Compound  Space group  System  Method  Remark  Result  measured
In3Se4  R-3m  -  r2SCAN+rVV10, from the optical spectrum  -  ħω_p (Drude) 3.38 eV  -
Rb2RhInH6  Fm-3m  -  DFT-HSE06  -  computed minimum direct band gap 1.65 eV; volumetric mass density 4.35 g/cm3; ΔE vs. competing phases 97 meV per atom  -
Li2MgGeO4  Pmn21  -  DFT-r2SCAN  -  computed band gap 4.64 eV  band gap 5.47 eV (orthorhombic Pmn2_1, powder, 300 K, diffuse reflectance spectroscopy)
PbBrCl3  P21/c  -  r2SCAN+rVV10  without LO-TO splitting  ω_max(Γ) 311 cm⁻¹  -
YGa2  P6/mmm  -  DFT-PBEsol  -  volumetric mass density 6.26 g/cm3; density of states at the Fermi level 0.40 per eV per atom  -
ordered AuBr0.5Cl0.5  Pmma  temperature: 300, carriers: holes, doping: 19  derived from HSE06 and from r2SCAN's bands with HSE06's correction to the gap (with spin-orbit coupling)  -  computed electronic band gap Eg with SOC included 2.51 eV  -
Zr3CTe  Cmcm  -  DFT-PBEsol  -  net magnetization 0.00 μ_B/atom  -
2H-NbS2  -  -  r2SCAN+rVV10  -  volumetric mass density 4.45 g/cm3; ΔE vs. competing phases -4 meV per atom  density 4.41 g/cm³ (hexagonal)